Simulation summary

| crystal | space group | case | theory | remark | result | lab value |
|---|---|---|---|---|---|---|
| CuZn2GaTe4 | I-42m, no. 121 | - | r2SCANh | - | calculated E_g 1.74 eV | - |
| vacancy-ordered double perovskite cesium hexabromostannate | - | - | HSEsol | - | calculated direct band gap 2.52 eV; density ρ 4.52 g/cm^3; formation energy ΔE_cp relative to the most competing phases -72 meV atom⁻¹ | - |
| Ag4MgSnTe4 | P4mm | - | HSEsol | - | density ρ 6.82 g/cm^3 | - |
| K2Sr(O2)2 | P-6m2, no. 187 | - | r²SCAN | - | density ρ 2.93 g/cm^3; E_coh 3.42 eV/atom | - |
| Hg3CrO6 | P-1 | no spin | r2SCAN+rVV10 | - | K_0 54 GPa | - |
| K2ReOF4 | P4/mmm, no. 123 | - | r²SCAN | - | net magnetic moment μ 0.00 Bohr magnetons per atom | - |
| MgCu4Sn-type LaMgNi4 | - | - | r²SCAN | - | density ρ 7.45 g/cm^3; formation energy ΔE_cp relative to the most competing phases -11 meV atom⁻¹; E_coh 4.28 eV/atom; DOS at E_F 0.63 per eV per atom | - |
| YO2H2I | P4mm, no. 99 | - | a learned potential, which relaxed it where DFT didn't | - | equilibrium volume predicted by a machine-learned interatomic potential 16.75 Å3/atom; energy of formation from structural optimisation using only a machine-learning force field -1.974 eV/atom; energy relative to competing phases after MLIP-only relaxation 143 meV atom⁻¹ | - |
| MnPdGa4 | I4/mmm | - | r²SCAN | - | cell volume per atom 17.0 Å3/atom | - |
| Ba2EuO2I2 | I4/mmm, no. 139 | - | r2SCAN+rVV10 | - | cell volume per atom 27.9 Å3/atom | - |
| orthorhombic LaGaO3 | Pnma | - | GGA-PBE | - | density ρ 6.97 g/cm^3; formation energy ΔE_cp relative to the most competing phases 33 meV atom⁻¹; E_coh 5.89 eV/atom | density 7.208 g/cm³ (perovskite, from unit-cell volume) |
| BaYCuCoO5 | P4mm | - | r²SCAN | - | heat of formation -2.29 eV/atom | - |
| Cs3RbNi2O6 | Pm, no. 6 | - | r2SCAN+U | - | calculated E_g 0.53 eV | - |
| PtRuTe4 | P2/m | - | r²SCAN | the crystal is unstable | energy liberated on incorporation of O2 3.23 eV per molecule | - |
| PbNi2TeO6 | Cmcm | - | r2SCAN+rVV10 | - | heat of formation -1.24 eV/atom | - |
| thiogallate-type cadmium aluminum selenide | - | - | r2SCAN+rVV10 | - | cell volume per atom 25.5 Å3/atom | volume 25.20 Å³/atom (diffraction) |
| GdPt2Si2 | I4/mmm, no. 139 | - | r²SCAN | - | heat of formation -1.08 eV/atom | - |
| TlVCl3 | P6_3/mmc, no. 194 | - | HSE | - | net magnetic moment μ 0.00 Bohr magnetons per atom | - |
| CsRbO | Pnma | - | r²SCAN | - | cell volume per atom 28.9 Å3/atom | - |
| Li3CrH2O2 | I4/mmm | - | PBE0 | - | calculated E_g 5.01 eV | - |
| Ni3In7 | Im-3m, no. 229 | - | r²SCAN | - | net magnetic moment μ 0.00 Bohr magnetons per atom | - |
| Fe3As2P4 | Pnnm, no. 58 | - | r²SCAN | - | heat of formation -0.31 eV/atom | - |
| Tl3PS3 | R3m, no. 160 | - | r2SCAN+rVV10 | - | K_0 28 GPa | - |
| CoCl2 (cobalt(II) chloride) | I-42d, no. 122 | - | r2SCAN+U fit to orders, Monte Carlo | - | Néel temperature from energy mapping 57 K | CoCl2 (R-3m): Néel temperature 24.7 K (heat capacity) |